Calculated properties

LDA run on SnPb₃Si₄C₅Ge₃ (space group Pm, monoclinic) (remark: doubtful: it includes the strain energy of another functional's geometry) finished: formation enthalpy = 0.7 eV/atom
PBE run on Hf₂NbTi₂C₅ (space group R3m, rhombohedral), B on the C site (site 2 of 5), B doping level: 6.67% finished: lattice parameter a = 3.191 Å, lattice parameter c = 38.88 Å, average nearest-neighbor distance at the 6-coordinate dopant site = 2.292 Å, volume change per atom = 0.679 %
r²SCAN run on ScInN2 (space group R-3m), neutral In vacancy, 28-atom cell (remark: doubtful: the moment doesn't fit the electron count, so bands are partly filled on this k-mesh) finished: total magnetic moment per cell = 2.704 μ_B, highest spin moment of any atom = 0.257 μ_B
LDA run on (001) ε-iron monosilicide surface (space group P2₁3, cubic), thickness t = 6.6 Å (remark: doubtful) finished: calculated E_gap = 0.0 eV [measured: bulk FeSi (cubic B20, P213): band gap = 0.07 eV (single crystal, infrared reflectivity)]
r²SCAN+D3(BJ) run on SnO (stannous oxide) (space group Pmn2₁, orthorhombic), Cl on the O site, 1 in every 16 substituted (remark: doubtful) finished: total magnetic moment per cell = 0.999 μ_B
r²SCAN+rVV10 run on NbWS4 (space group P-6m2), Sb substituting for Nb, 1 in 4 finished: substitution energy = 5.1 eV
PBEsol run on (001) B1 hafnium mononitride surface, thickness t = 13.5 Å finished: electron work function = 2.3 eV [measured: HfN (Fm-3m): work function = 3.7 eV]
MACE-MPA-0 (machine-learned potential) run on CrTaO₄ (chromium tantalate) (space group I4₁md, tetragonal), (110) surface plane, thickness t = 4.6 Å finished: E_surf = 1.2 J/m²